Computed values

Q: What does r2SCAN+rVV10 give for tetragonal Ba2SnSbO6 in I4/mmm?
A: The magnetic moment is 0.0 Bohr magnetons per atom.

Task: estimate the Meep, on r2SCAN with the gap of HSE06 result for rhombohedral zirconium diselenide in R-3m (gap: HSE06, wavelength: 248, period: 100, width: 30, height: 150).
Answer: ER of the wire-grid polarizer (WGP) at 248 nm 37.5 dB and WGP transmission T (λ = 248 nm) 37 %

Q: What does r2SCAN+rVV10 give for trigonal InGa2Se4 in P-3m1?
A: The atomic volume is 25 Å3/atom.

Task: estimate the r2SCAN result for NaCd14In in Amm2.
Answer: magnetic moment 0.0 Bohr magnetons per atom

Task: estimate the r2SCAN result for monoclinic Ca2Ru2O7 in P2_1.
Answer: magnetic moment 0.0 Bohr magnetons per atom

Q: What does r2SCAN give for monoclinic Rb2CdZn2GeTe6 in C2/c?
A: The crystallographic density D_x is 4.79 g/cc, the energy above the convex hull of competing phases is 16 meV/atom and the energy of cohesion is 2.59 eV per atom.

Q: What does a Pourbaix diagram (r2SCAN+rVV10, with tabulated energies of ions and oxides) give for InSn3As in Pmn21 (pH: 7)?
A: The Pourbaix decomposition energy at pH 7 and 1.23 V is 5.00 eV per atom, the dissolved plus gaseous atom fraction on an O- and H-free basis (pH = 7, E = 1.23 V) is 0.00 % and the volume ratio of oxygen-containing solid products to the parent phase at pH 7 and 1.23 V is 1.5.

Q: What does r2SCAN give for monoclinic niobium oxytrifluoride in Cc?
A: The elastic shear modulus is 17 GPa and the modulus of elasticity in tension is 45 GPa.

Task: estimate the r2SCAN with the coupling to phonons result for Mo2Tc5Ge2 in I4/mmm.
Answer: electronic specific heat coefficient γ calculated with r2SCAN 26.09 mJ/(mol K²)

Q: What does r2SCAN give for the (310) surface of orthorhombic Ta2NbB2 in Cmmm?
A: The workfunction is 4.5 eV.

Task: estimate the r2SCAN+rVV10 with independent particles and HSE06's gap, at long wavelengths result for RuI3 in Pmmn.
Answer: IPA birefringence Δn(0) in the static limit 0.371 and n(0) (IPA) 2.92

Q: What does r2SCAN+rVV10 give for Ru2HfSi in Fm-3m?
A: The crystallographic density D_x is 11.78 g/cc, the energy above the convex hull of competing phases is -88 meV/atom and the energy of cohesion is 7.08 eV per atom.

Q: What does r2SCAN give for tetragonal LiBaO in P4/nmm?
A: The variation of reflectance R with polarisation at 633 nm is 4 points and the redness minus yellowness (a* − b*) is 27.

Q: What does r2SCAN give for the (110) surface of Mg2PtH in I4/mcm?
A: The workfunction is 3.2 eV.

Task: estimate the HSE06 result for orthorhombic MgBe2Cl6 in Pna2_1.
Answer: magnetic moment 0.0 Bohr magnetons per atom

Task: estimate the r2SCAN, Reuss's bound at 300 K result for rhombohedral Be2ScTaO6 in R-3.
Answer: r2SCAN Reuss-averaged bulk modulus at 300 K 192.9 GPa

Task: estimate the HSE06 result for skutterudite CeFe4P12.
Answer: Γ_4ph/Γ_total of heat-carrying modes (300 K, BTE, HSE06) 3.0 %

Q: What does r2SCAN+rVV10 give for tetragonal BaMnSnBi in I4/mmm?
A: The crystallographic density D_x is 6.81 g/cc, the energy above the convex hull of competing phases is 81 meV/atom, the energy of cohesion is 3.46 eV per atom and the DOS at E_F is 0.32 per eV per atom.

Task: estimate the r2SCAN result for rhombohedral MgTa2B6 in R-3m.
Answer: atomic volume 9 Å3/atom

Task: estimate the r2SCAN result for orthorhombic BAsO3 in P2_12_12_1.
Answer: ε(0) 5

Q: What does r2SCAN give for the (101) surface of tetragonal ZnGa2ZrN4 in I-42m?
A: The specific surface energy is 2.0 J/m².

Q: What does r2SCAN+rVV10 give for monoclinic Zn4Sn2SeS3Cl8 in Pm?
A: The K_0 is 23 GPa.

Task: estimate the r2SCAN+rVV10 result for cubic BeIn6As4Se4 in F-43m.
Answer: K_0 51 GPa

Q: What does r2SCAN give for tetragonal CoPtSn4 in P4/mmm?
A: The crystallographic density D_x is 9.63 g/cc, the energy above the convex hull of competing phases is 25 meV/atom, the energy of cohesion is 4.07 eV per atom and the DOS at E_F is 0.27 per eV per atom.